formula  symmetry  theory  volume [Å³ per atom]  experiment
cubic calcium hexafluorozirconate (CaZrF6)  Ia-3, no. 206  r²SCAN0  14  -
monoclinic yttrium disulfide (YS2)  P2_1/c, no. 14  GGA-PBE  20  -
tetragonal BeH2F2  P4_32_12, no. 96  GGA-PBE  10  -
hexagonal LaRu2Ga3  P6/mmm, no. 191  GGA-PBE  18  -
tetragonal Hf4OsCu3  P4/mmm, no. 123  GGA-PBE  17  -
LiCuGa2  Fm-3m  r²SCAN  14  -
tetragonal Rb2FeF6  I4/mmm, no. 139  GGA-PBE  18  -
cubic RbCl3  Pm-3n, no. 223  r²SCAN  25  -
orthorhombic CsAcCdTe3  Cmcm, no. 63  GGA-PBE  44  -
tetragonal Cs2YbCl4  I4/mmm, no. 139  r²SCAN+rVV10  35  -
LiCo3O5  Cmcm  r²SCAN+U  9  -
hexagonal NaAlO(CO3)  P-6, no. 174  HSE  10  -
triclinic sodium orthostannate (Na4SnO4)  P-1, no. 2  GGA-PBE  16  volume 15.05 Å³/atom (293 K, diffraction)
NaBaLuCl6  P-31c  GGA-PBE  32  -
triclinic SbB3O6  P1, no. 1  GGA-PBE  31  -
tetragonal K3Mn2P2F  P4/nmm, no. 129  r²SCAN  22  -